Calculated properties

Task: estimate the evGW0 result for AgGaTeS (Cc).
Answer: calculated E_g 1.88 eV

Q: What does G0W0 with spin-orbit coupling give for FeAsTe (P21/c)?
A: The calculated E_g is 0.99 eV.

Q: What does DFT-HSE06 give for BaO₁₂Sr₃Ti₄ (P4/mmm)?
A: The calculated E_g is 3.32 eV.
Measurements on Ba0.25Sr0.75TiO3 (alloy, Pm-3m) find a band gap of 3.4 eV (film, UV-vis spectrophotometry).

Task: estimate the HSE06+D3 result for HgCd3Se4 (P-43m).
Answer: calculated E_g 1.12 eV

Task: estimate the DFT-HSE06 result for SrMgSi (Pnma).
Answer: calculated E_g 0.36 eV

Q: What does r2SCAN+rVV10 give for CdIn4P4Se (R3m)?
A: The calculated E_g is 0.88 eV.

Q: What does DFT-HSE06 give for Ge₃₂PdSi₃₁ (P4̄3m)?
A: The calculated E_g is 0.00 eV.

Q: What does r2SCANh give for NbO₂₈Ta₇Zn₈ (Cm)?
A: The calculated E_g is 4.77 eV.